Calculated properties

We ran PBEsol on In2NP in R3m and found that its volume is 20.2 Å³/atom.
When SrZn2Sb2 (strontium zinc antimonide) in No. 164 (+3% biaxial strain in the (0001) plane) is calculated with r2SCAN, the volume is 28.3 Å³/atom. When unstrained SrZn2Sb2 (P-3m1) is measured, the volume is 27.06 Å³/atom (diffraction).
We ran PBE on otavite (cadmium carbonate) and found that its volume is 12.1 Å³/atom. As measured, it has a volume of 11.39 Å³/atom (diffraction).
We ran rev-vdW-DF2 on boron nitride (BN) in No. 187 (at 6 GPa) and found that its volume is 8.0 Å³/atom. In the lab, BN (F-43m) at ambient pressure shows a volume of 5.91 Å³/atom (diffraction).
We ran PBEsol on NaLi5Sb2 (sodium lithium antimonide) in No. 156 and found that its volume is 20.9 Å³/atom.
When LiScS2 (lithium scandium sulfide) in No. 166 (+2.25% uniaxial strain along [1-100]) is calculated with PBEsol, the volume is 17.5 Å³/atom.
We ran PBEsol on cubic lutetium dihydride and found that its volume is 10.2 Å³/atom. Experiment gives it a volume of 10.62 Å³/atom (diffraction).
We ran MEAM (force field) on Cu3Au-type PtCu3 and found that its volume is 12.7 Å³/atom.
When zincblende aluminum arsenide is calculated with PET-OMat-S (machine-learned potential), the volume is 23.6 Å³/atom. Experiment gives AlAs (F-43m) a volume of 22.67 Å³/atom (diffraction).
When wurtzite gallium(III) nitride (-2.25% biaxial strain in the (0001) plane) is calculated with GFN1-xTB (tight binding), the volume is 12.5 Å³/atom. In the lab, unstrained GaN (P63mc) shows a volume of 11.52 Å³/atom (diffraction).
We ran PET-OMAD-S (machine-learned potential) on InScN2 in P-4m2 and found that its volume is 14.8 Å³/atom.
When Ag in Fm-3m (-1.5% biaxial strain in the (001) plane) is calculated with EAM (force field), the volume is 17.0 Å³/atom. In experiments on unstrained Ag (Fm-3m), the volume is 16.87 Å³/atom (diffraction).
We ran LDA+SOC on antifluorite Li2Se in Fm-3m and found that its volume is 16.9 Å³/atom. As measured, Li2Se (Fm-3m) has a volume of 18.05 Å³/atom (diffraction).
When BeCdZnTe3 (beryllium cadmium zinc telluride) in No. 156 is calculated with PBE, the volume is 29.1 Å³/atom.
When MgCdS2 in P3m1 (-1.5% uniaxial strain along [0001]) is calculated with RPBE, the volume is 25.5 Å³/atom.
We ran r2SCAN on D022 titanium trialuminide and found that its volume is 15.6 Å³/atom.